Calculated properties

crystal, space group, system, theory, result, measured
SrPd, R-3m, with the lattice vectors of SrCu, r2SCAN meta-GGA, "near-Fermi-level density of states (DOS, window half-width ≈ 0.2 eV) 0.626 states/eV per atom; ⟨vF⟩ 3.008 10⁵ m/s", -
Fe3GaGe2, Cmmm, -, r2SCAN+rVV10, net magnetic moment μ 0.99 μB/atom, -
Ni2SeO, Fmmm, -, r2SCAN meta-GGA, atomic volume 13.8 A^3/atom, -
CaIrO3-type magnesium metagermanate, -, under biaxial strain of +0.5% in the (100) plane, HSE06 hybrid DFT, theoretical band gap Eg 4.66 eV, "unstrained MgGeO3 (Pbca): optical gap = 5.68 eV (polycrystal, 295 K, diffuse reflectance)"
1T-MoTe2, P-3m1, -, rVV10+SOC, theoretical band gap Eg 0.00 eV, "MoTe2 (2H, P63/mmc): band gap = 0.88 eV (300 K, infrared measurement at ambient conditions)"
Rh2CoAl3, P4/mmm, -, HISS, atomic volume 12.6 A^3/atom, -
scheelite-type zirconium orthogermanate, -, under biaxial strain of +3% in the (001) plane, r2SCAN meta-GGA, total energy per atom referenced to zero strain 26.33 meV atom⁻¹; ⟨σ∥⟩ (tension positive) 12.84 GPa, -
BiAsTe3, Cm, -, DFT-LDA, E_f -0.07 eV atom⁻¹, -
TaFeCoSi, F-43m, -, HSE06 hybrid DFT, "near-Fermi-level density of states (DOS, window half-width ≈ 0.4 eV) 0.137 states/eV per atom; near-EF spin polarization 62.35 %; max. atomic spin moment ms 1.383 μ_B", -
Ga2Al3PSb4, R3m, -, r2SCAN meta-GGA, theoretical band gap Eg 0.41 eV, -
LiO (dilithium peroxide), P42/mnm, uniaxially strained by -0.8% along [100], r2SCAN meta-GGA, total energy per atom referenced to zero strain -0.012 meV atom⁻¹; uniaxial tensile stress (negative in compression) 0.044 GPa, -
SrSnS2, Pm, -, PET-OMat-S (machine-learned potential), Voigt–Reuss–Hill shear modulus 19.18 GPa; modulus of elasticity (Hill average) 49.19 GPa; Hill-averaged Poisson ratio 0.282; polycrystalline longitudinal sound velocity 3.918 km s⁻¹; polycrystalline transverse sound velocity 2.158 km s⁻¹; θD from the mean sound velocity 237.9 K, -